Q: What does r²SCAN give for Cr1 O6 Te1 (space group P4/mbm)?
A: The ΔHf is -1.02 eV/atom.

Task: estimate the rigid-ion Morse (force field) result for rutile SnO2 ((001) plane strained biaxially by -1.6%).
Answer: volume 11.7 Å3/atom
As measured, unstrained SnO2 (P42/mnm) has a volume of 11.91 Å³/atom (diffraction).